Crystal  Space group  System  Method  Remark  Result  experiment
AgCo4Ni3  P3m1  -2.25% biaxial strain parallel to (0001)  HSEsol  -  theoretical energy gap 0.00 eV  -
U4B3C5  Pmm2  -  HSE06 hybrid DFT  -  theoretical energy gap 0.00 eV  -
InGa3N3Sb  P3m1  -  GGA-PBEsol  without LO-TO splitting  highest phonon wavenumber at q = 0 (without LO–TO splitting) 662 cm^-1  -
Hf2TiW3C2  P3m1  +1.5% biaxial strain parallel to (0001)  r2SCAN meta-GGA  -  volume per atom 15.2 Å³/atom  -
CdGeCl6  R-3  cell parameters taken from CdSnCl6  optB86b-vdW  -  CBM effective mass 0.51 m_0  -
SnSbSe2  P21/m  -  SevenNet-l3i5 (machine-learned potential)  without LO-TO splitting  highest phonon wavenumber at q = 0 (without LO–TO splitting) 186 cm^-1  -
Pd8Sn3  C2/m  +4.5% uniaxial strain along [100]  r2SCAN meta-GGA  -  theoretical energy gap 0.00 eV  -
Cr2NiSn3  Cmmm  -  GGA-PBEsol  without LO-TO splitting  highest phonon wavenumber at q = 0 (without LO–TO splitting) 280 cm^-1  -
Mn6FeAlO2  Fm-3m  -  PET-OMat-S (machine-learned potential)  -  G_Hill 32.35 GPa; aggregate Young's modulus Y (VRH) 84.64 GPa; C11 101.7 GPa; C12 59.49 GPa; C44 43.05 GPa; Voigt-Reuss-Hill Poisson ratio ν_VRH 0.308  -
beta-lithium orthotantalate  C2/c  -2% uniaxial deformation along [100]  GGA-PBEsol  -  volume per atom 9.2 Å³/atom  unstrained Li3TaO4 (C2/c): volume 9.43 Å³/atom (293 K, diffraction)
ordered Mg0.5Cd0.5Te  Amm2  under uniaxial strain of +3% in the [010] direction, other dimensions fixed  r2SCAN meta-GGA  -  optical transition energy (median) 5.051 eV; strain energy 2.756 meV/atom; uniaxial stress (tension positive) 0.931 GPa  -
Sc3P2Bi  P63/mmc  -  GGA-PBEsol  doubtful: the average over energy may be far from the value at the Fermi level itself, and can even change the other way  mean density of states in a window of roughly ±0.4 eV centred on EF 0.401 states/eV per atom  -
zircon-type ScVO4  I41/amd  -  HSE06 hybrid DFT  -  volume per atom 11.7 Å³/atom  volume 11.79 Å³/atom (296 K, diffraction)
Zr4NbN5  R-3m  -  WC  -  volume per atom 11.6 Å³/atom  -
TiGeO4  I41/amd  -  r2SCAN meta-GGA  -  volume per atom 10.5 Å³/atom  -
WSiSe  P4/nmm  -  mBEEF  -  mean density of states in a window of roughly ±0.2 eV centred on EF 0.378 states/eV per atom  -
ordered Ga0.4Al0.6P  Cm  +1.5% uniaxial deformation along [100]  HSE06 hybrid DFT  -  onset energy of strong light absorption (abs. coeff. 10/μm) 3.784 eV; optical reflectivity at a wavelength of 589 nm 25.09 %; real refractive index (589 nm) 3.007; extinction coefficient κ (λ = 589 nm) 0.000; real refractive index (193 nm) 2.227; extinction coefficient κ (λ = 193 nm) 3.101  -
CaZn2Ga  R-3m  -  PET-OMAD-S (machine-learned potential)  without LO-TO splitting  highest phonon wavenumber at q = 0 (without LO–TO splitting) 209 cm^-1  -
Zr4NiCu  I422  -  GGA-PBEsol  -  enthalpy of formation -0.24 eV per atom  -
Ti3Ge  Pm-3n  -  HSE06 hybrid DFT  doubtful: it includes the strain energy of another functional's geometry  enthalpy of formation -0.40 eV per atom  -
Zn4SSeTe2  I-42m  -  PET-MAD-S 1.6 (machine-learned potential)  -  volume per atom 24.7 Å³/atom  -
W2VS4Te2  P3m1  -  PBEsol+DMFT  -  maximum dynamically screened moment of a d shell in the paramagnetic state 0.792 Bohr magnetons; largest instantaneous d-electron local moment 2.041 Bohr magnetons; m*/m_band 1.616  -
Rb2SrCaAsP  Pm  +1.5% uniaxial deformation along [100]  GGA-PBEsol  -  volume per atom 35.4 Å³/atom  -
Li4Sr4Bi3Sb  I4mm  +1.5% uniaxial deformation along [100]  HSE06 hybrid DFT  -  lattice parameter c 14.90 Å; ρ 5.364 g/cc; mean nearest-neighbour (NN) spacing 3.070 Å; minimum distance from Sb to its nearest neighbors 2.896 Å; longest Sb–neighbour distance in the first coordination sphere 2.896 Å; average lateral strain -0.378 %  -